Simulation summary

Formula & Symmetry & System & Theory & Remark & Result & expt. \\
\hline
hexagonal Na3P & P63/mmc & - & PBEsol & without LO-TO splitting & top zone-centre optical mode 235 cm⁻¹ & - \\
ordered Ti0.5Zr0.5Cu & P4mm & - & PBEsol & - & DOS within ~0.2 eV of EF 0.631 states/eV per atom; average band velocity magnitude at EF 4.107 10⁵ m/s; G_VRH 58.67 GPa; Young's modulus (Voigt–Reuss–Hill average) 153.8 GPa; c11 183.8 GPa; c12 102.3 GPa & - \\
pseudobrookite-type aluminum titanate & - & - & PBEsol & without LO-TO splitting & top zone-centre optical mode 871 cm⁻¹ & - \\
NaScPb2O6 & R3 & +1% biaxial strain in (10-10), no Poisson relaxation & PBEsol & - & lowest Γ-point phonon frequency excluding acoustic modes (imaginary reported as negative) 117.0 cm⁻¹ & - \\
Hf2CSn MAX phase & - & - & MS1 & - & DOS within ~0.2 eV of EF 0.366 states/eV per atom & - \\
Mg3Ti2Ru & P4/mmm & - & PBEsol & - & DOS within ~0.2 eV of EF 1.038 states/eV per atom; G_VRH 34.39 GPa; Young's modulus (Voigt–Reuss–Hill average) 89.15 GPa; c11 165.1 GPa; c12 30.00 GPa; c13 57.42 GPa & - \\
BaCaAg2As2 & P-3m1 & - & r2SCAN & - & atomic volume 25 Å^3/atom & - \\
A15 Ti3Ir & - & under biaxial strain of +3.6% in the (001) plane & PBEsol & - & atomic volume 16 Å^3/atom & unstrained Ti3Ir (Pm-3n): volume 15.64 Å³/atom (diffraction) \\
InGaNBi & Pm & - & PBEsol & - & ⟨d⟩ from the Bi site to its 4 NNs 3.161 angstrom & - \\
gamma-Sr2GeSe4 & - & - & optB88-vdW & - & calculated minimum vertical band gap 1.821 eV & band gap 2.0 eV (optical) \\
CaAuF5 & P-1 & +0.5% biaxial strain in the (001) plane & r2SCAN & doubtful: two programs disagree under PBEsol & b-axis length 5.109 angstrom & - \\
RbNaCdSe2 & I-4m2 & - & r2SCAN & - & calculated VBM–CBM gap 1.6 eV & - \\